formula & space group & experiment & functional & volume [Å³ per atom] \\
\hline
HgGa2Te4 & C2/m & - & r2SCAN+rVV10 & 31.5 \\
NaMnH3 & Pm-3m, cubic & - & r2SCAN meta-GGA & 9.8 \\
CoBeB & Fmmm, orthorhombic & - & r2SCAN meta-GGA & 7.8 \\
Mg3FeH6 & P6_3/mmc, hexagonal & - & r2SCAN meta-GGA & 9.3 \\
Co3Ti2Br12 & Cm, monoclinic & - & r2SCAN+U+rVV10 & 26.6 \\
ZnPH & Cc & - & r2SCAN meta-GGA & 16.6 \\
magnesium nitride chloride (Mg2NCl) & P6_3/mmc, hexagonal & - & r2SCAN meta-GGA & 13.9 \\
Ba2Sr(O2)3 & P-62m & - & r2SCAN meta-GGA & 18.7 \\
Ra4CoO5 & P4/nmm, tetragonal & - & r2SCAN meta-GGA & 20.4 \\
Na3Ni11Co3O28 & P1 & - & r2SCAN+rVV10 & 10.2 \\
CoFeO2(OH)2 & P-1, triclinic & - & r2SCAN meta-GGA & 7.5 \\
Mn3PdO8 & R-3m & - & r2SCAN+U+rVV10 & 10.7 \\
NbNi6Al & Pmm2, orthorhombic & - & r2SCAN meta-GGA & 11.5 \\
SmGa4 & I4/mmm & - & r2SCAN meta-GGA & 19.6 \\
Bi2Cu8S9 & R-3m, rhombohedral & - & r2SCAN meta-GGA & 18.9 \\
NaTeO2Cl & Cmcm, orthorhombic & - & r2SCAN+U & 16.9 \\
Cs3Li3TeSe2 & Pmmn, orthorhombic & - & HSEsol & 30.0 \\
NiPd3Zn & I4mm, tetragonal & - & r2SCAN meta-GGA & 13.7 \\
HfTaO3N & P2_1, monoclinic & - & r2SCAN meta-GGA & 11.2 \\
Mn6FePtGe & Pm, monoclinic & - & r2SCAN meta-GGA & 14.0 \\
SrMg2N2 & P-3m1, trigonal & - & DFT (PBE) & 14.7 \\
Pb2Sb4Te2Se3 & R-3m, rhombohedral & - & DFT (PBE) & 31.3 \\
Na3NbO4 & I-42m & Na3NbO4 (C2/m): volume 12.25 Å³/atom (300 K, diffraction) & r2SCAN meta-GGA & 15.9 \\
rubidium tetrafluoroborate (RbBF4) & F-43m, cubic & RbBF4 (Pnma): volume 15.61 Å³/atom (diffraction) & r2SCAN meta-GGA & 16.5 \\